CdI2-type GeI2 was studied in HSE06+D3, where its E_form equals -0.3 eV per atom. Measurements on it find a formation enthalpy of -77.83 kJ/mol, or -0.2689 eV/atom (powder, 298 K, solution calorimetry).
Within revPBE, Na2SO3 in P-3 is found to have an E_form of -1.5 eV per atom. Experimentally, it has a formation enthalpy of -1100.8 kJ/mol (298 K).
Within r2SCANh, wurtz-kesterite Li2ZnSnSe4 is found to have an E_form of -1.0 eV per atom.
D019 Sc3In was studied in rev-vdW-DF2, where its E_form equals -0.3 eV per atom.